DFT results

When Ga4 Ge1 Pb4 S12 (P$\bar{4}$2$_1$c, No. 114) (+3.6% biaxial strain in the (001) plane) is calculated with r2SCAN meta-GGA (remark: without LO-TO splitting), the highest Γ-point phonon frequency is 384 cm-1.
We ran DFT-LDA on C1 O2 (Pa$\bar{3}$, No. 205) (+3% uniaxial strain along [110]) and found that its computed band-gap energy is 7.47 eV.
When Mg2HfZrN4 (P2/m) (+2% biaxial strain in the (001) plane) is calculated with PET-OMAD-S+D3(BJ) (machine-learned potential), the volume is 11.3 Å³ per atom.
When HfTaSeTe3 (Pm) (+1% biaxial strain in the (001) plane) is calculated with N12, the computed band-gap energy is 0.00 eV.
When Cu2 Ir1 Ni1 (C2/m, No. 12) (-2% biaxial strain in the (100) plane) is calculated with r2SCAN meta-GGA, the unit-cell edge length a is 8.730 angstrom, the cell parameter along the b axis is 2.515 angstrom, the lattice parameter c is 4.346 angstrom, the volumetric mass density is 13.40 g/cm3, the mean NN distance is 2.492 angstrom and the shortest Ni–neighbor distance in the first coordination shell is 2.510 angstrom.
When Cd2ZnHgTe4 (Pmm2) is calculated with MACE-MPA-0 (machine-learned potential), the volume is 35.0 Å³ per atom.
As measured, CaTa2O6 (Pnma) has a volume of 12.41 Å³/atom (diffraction). We ran DFT (PBEsol) on CaTa2O6 (P4/mmm) and found that its volume is 13.4 Å³ per atom.
We ran GW (G0W0 from r2SCAN) on ordered SnTe$_{0.25}$S$_{1.75}$ (P3m1, No. 156) (+3% biaxial strain in the (0001) plane, other dimensions held) and found that its computed E$_g$^dir is 1.838 eV.
We ran DFT (PBEsol) on ordered GaP$_{0.6}$As$_{0.4}$ (C2, No. 5) (-1% biaxial strain in the (010) plane) and found that its volume is 20.8 Å³ per atom.
When Ag1 Cu3 In5 (I$\bar{4}$m2, No. 119) is calculated with MS2, the volume is 19.6 Å³ per atom.
In the lab, CaSiO3 (P-1) at ambient pressure shows a volume of 13.26 Å³/atom (diffraction). We ran DFT-LDA on davemaoite (CaSiO$_3$) (Pm$\bar{3}$m, No. 221) (at 3 GPa) and found that its volume is 8.7 Å³ per atom.
We ran r2SCAN+D3(BJ) on Mg1 Pt3 Si1 Zn1 (R3m, No. 160) (remark: doubtful) and found that its electronic DOS in a window of about ±0.2 eV centered on the Fermi energy is 0.169 states/eV per atom.